DFT results

## Zr₂TiCo₆Ge₃ [Immm]
PBEsol results
net magnetic moment: 0.5 μB/atom

## VNi₅ [P4/mmm]
LDA results
net magnetic moment: 0.3 μB/atom

## MnGaGe [P4/nmm], -2.4% [100] uniaxial strain, lateral dimensions fixed
LDA+SOC results
net magnetic moment: 0.6 μB/atom
measured: unstrained MnGaGe (P4/nmm): net moment = 0.553 μB/atom (at 4.2 K, from the saturation magnetisation)

## Fe₆CoNi₂Pd₃ [C2/m]
PBEsol results
net magnetic moment: 1.7 μB/atom